formula  symmetry  system  theory  volume [Å^3/atom]  experiment
BaWF6  Fm-3m  ε_[001] = -1%, uniaxial  SevenNet-l3i5 (machine-learned potential)  24.5  -
rock-salt NaF  Fm-3m  -  DFT-PBEsol  12.4  volume = 12.44 Å³/atom (303 K, diffraction)
La2GaGe3  C2  -  r²SCAN+SOC  23.8  -
copper indium telluride (CuInTe2)  I-42d  (110)-plane biaxial strain: -1.5%  BEEF-vdW  31.6  unstrained CuInTe2 (I-42d): volume = 29.33 Å³/atom (diffraction)